Simulation summary

Bi2O2S in R-3m
functional: PBE+D3(BJ)
calculated band gap: 1.30 eV

HTaO3 in R-3
functional: LDA
calculated band gap: 2.73 eV
expt.: HTaO3 (phase not stated): optical gap = 4.7 eV (powder, described as N-doped, UV-vis diffuse reflectance)

ordered W0.5Mo0.5Se2 in P-6m2, -1.5% [0001] uniaxial strain
functional: PBE0@PBE
calculated band gap: 1.76 eV
expt.: W0.5Mo0.5Se2 (monolayer, P63/mmc): optical gap = 1.63 eV (monolayer, 12 K, photoluminescence)

wurtzite cadmium monosulfide, -2.4% [0001] uniaxial strain
functional: HSE06@PBE
calculated band gap: 2.17 eV
expt.: unstrained CdS (P63mc): band gap = 2.4 eV (bulk)

ordered NiGe0.25Si0.75 in P2_1, at 2 GPa
functional: PBEsol
calculated band gap: 0.00 eV

HfWO5 in Pmn21
functional: HSE06@PBE
calculated band gap: 2.58 eV

Ca2FeTaO6 in I4/m
functional: RPBE
remark: not the ground state
calculated band gap: 0.45 eV

ordered In0.25Ga0.75As in P-43m, lattice fixed to that of Al3InAs4
functional: revPBE+SOC
remark: doubtful: the gap is so narrow that the bands may be crossed or inverted
calculated band gap: 0.12 eV
expt.: In0.25Ga0.75As (alloy, F-43m): band gap = 1.18 eV (film, strained on GaAs, optical measurement)

GeScSb3S7 in P3m1, under uniaxial strain of -3% in the [0001] direction, other dimensions fixed
functional: HSE06
calculated band gap: 0.86 eV

Cd4As2S in P3m1
functional: LDA
calculated band gap: 0.00 eV

BaSnCSe in R3m, at 2 GPa
functional: SCAN
calculated band gap: 0.00 eV

ordered In1.5Al0.5O3 in R3
functional: optB86b-vdW
calculated band gap: 1.63 eV